Calculated properties

[PBE] Hf₃ZrO₈ in Amm2: lattice parameter a = 3.608 Å, cell parameter along the b axis = 7.213 Å, c lattice constant = 10.50 Å, density ρ = 9.171 g cm⁻³, mean NN distance = 2.074 Å, shortest O–neighbor distance in the first coordination shell = 2.071 Å
[PBE] SnSiGe₂ in P3m1, (0001) in-plane biaxial strain of -2%: density of states within about 0.2 eV of the Fermi energy = 0.104 states/eV per atom, energy relative to the unstrained structure = 9.335 meV atom⁻¹, average in-plane normal stress (+ tensile, − compressive) = -2.831 GPa
[PBE] MnIrSi in Pnma: lattice parameter a = 6.040 Å, cell parameter along the b axis = 3.859 Å, c lattice constant = 7.243 Å
[PBEsol] tungsten dinitride (WN₂) in P6₃/mmc: static dielectric constant = 14
[PBEsol] CoCuAl₅ in Cm: mean atomic volume = 14 A^3/atom
[LDA] B2 WMo in Pm-3m: density of states within about 0.2 eV of the Fermi energy = 0.525 states/eV per atom, mean carrier speed at the Fermi energy = 6.331 10⁵ m/s
[PBEsol] Pt7Si4 in Imm2, at 8 GPa: density of states within about 0.4 eV of the Fermi energy = 0.311 states/eV per atom
[PBEsol] HfTa4NbC6 in P3m1: mean atomic volume = 11 A^3/atom
[SevenNet-0 (machine-learned potential)] MnZnSb₂O₇ in C2, [010] axis strained uniaxially by -1.6%: energy relative to the unstrained structure = 0.386 meV atom⁻¹, tension-positive uniaxial stress = -0.504 GPa
[GW (G₀W₀@PBE)] cubic CsO₄Cl: theoretical E_g^dir = 8.540 eV
[revTPSS] Al₂PCl in P3m1: average electron effective mass = 0.36 m₀
[PBEsol] In₃Ga₂AlAs₆ in P3m1: density ρ = 5.214 g cm⁻³, mean NN distance = 2.515 Å, lattice parameter a = 4.146 Å, c lattice constant = 20.55 Å, ⟨d⟩ from the As site to its 4 NNs = 2.551 Å
[PBEsol] chalcopyrite zinc tin arsenide: ΔE_f = -0.1 eV per atom; vs expt.: formation enthalpy = -58.6 kJ/mol, or -0.152 eV/atom
[LDA] Ge5Si6C5 in Cm, at 8 GPa: lattice parameter a = 14.72 Å, cell parameter along the b axis = 3.271 Å, c lattice constant = 11.17 Å, density ρ = 4.612 g cm⁻³, mean NN distance = 1.930 Å, shortest C–neighbor distance in the first coordination shell = 1.830 Å
[rigid-ion Morse (force field)] MgZnSn₄O₁₀ in Amm2: bulk modulus B_0 = 148 GPa
[PBE] TiMo in Cmmm: ΔE_f = -0.1 eV per atom
[PBE] manganese (Mn) in Im3̄m (remark: not the ground state): C12 = 238.9 GPa, C44 = 141.7 GPa, highest spin magnetic moment among all atomic sites = 0.833 Bohr magnetons; vs expt.: Mn (I-43m): ordered moment = 1.7 μB (for Mn)
[PBEsol] ScAlO3 in R3c: mean atomic volume = 10 A^3/atom; vs expt.: ScAlO3 (Pnma): volume = 9.30 Å³/atom (293 K, diffraction)
[PBEsol] GdAgGe in P6̄2m, (0001) in-plane biaxial strain of -0.8%: net magnetization = 2.3 μ_B/atom
[MACE-MPA-0 (machine-learned potential)] HgZnSeTe in R3m, under uniaxial strain of -3% in the [0001] direction, other dimensions fixed (remark: without LO-TO splitting): highest Γ-point phonon frequency = 197 1/cm
[MACE-MPA-0 (machine-learned potential)] TaWTiN₃ in P6̄2c: bulk modulus B_0 = 313 GPa
[LDA] L10 FeNi in P4/mmm: density of states within about 0.2 eV of the Fermi energy = 0.782 states/eV per atom, mean carrier speed at the Fermi energy = 3.670 10⁵ m/s, spin polarisation of the electronic states near the Fermi level = -5.05 %, highest spin magnetic moment among all atomic sites = 2.301 Bohr magnetons; vs expt.: Fe0.5Ni0.5 (alloy, Fm-3m): ordered moment = 2.6 μB (for Fe, neutron diffraction and magnetometry)
[LDA] Cs2Sn2Br3I3 in Pmmm, -0.75% biaxial strain in the (001) plane: average in-plane normal stress (+ tensile, − compressive) = -0.487 GPa
[SevenNet-0 (machine-learned potential)] YScSi₂O₇ in C2/c, 33% unlike-species pairs, C2 ordering: ΔE_f = -3.2 eV per atom
[revPBE] Fe2IrPd in P4/mmm, -0.8% biaxial strain in the (001) plane: net magnetization = 0.0 μ_B/atom
[LDA] CrMnCuGa in P4mm, at a pressure of 12 GPa: density of states within about 0.4 eV of the Fermi energy = 0.599 states/eV per atom, highest spin magnetic moment among all atomic sites = 2.568 Bohr magnetons
[PBEsol] Ti₂ZrC₃ in I4/mmm, using the Ti₂VC₃ cell parameters: theoretical VBM–CBM gap = 0.0 eV
[LDA] LiZr2NiIn in Cmmm, +1% biaxial strain in the (001) plane: density of states within about 0.2 eV of the Fermi energy = 0.827 states/eV per atom, energy relative to the unstrained structure = 0.942 meV atom⁻¹, average in-plane normal stress (+ tensile, − compressive) = 0.871 GPa
[MACE-MPA-0 (machine-learned potential)] NiCuSn₂ in P3m1 (remark: without LO-TO splitting): highest Γ-point phonon frequency = 221 1/cm
[PBE+U] CsRb2Fe2F7 in I4/mmm: highest spin magnetic moment among all atomic sites = 3.770 Bohr magnetons
[SevenNet-l3i5 (machine-learned potential)] WMoGe₂Si₂ in Cm: ΔE_f = -0.2 eV per atom
[PET-MAD-S 1.6 (machine-learned potential)] high-temperature clinoenstatite (magnesium metasilicate), [001] axis strained uniaxially by +1%: energy relative to the unstrained structure = 0.621 meV atom⁻¹, tension-positive uniaxial stress = 1.895 GPa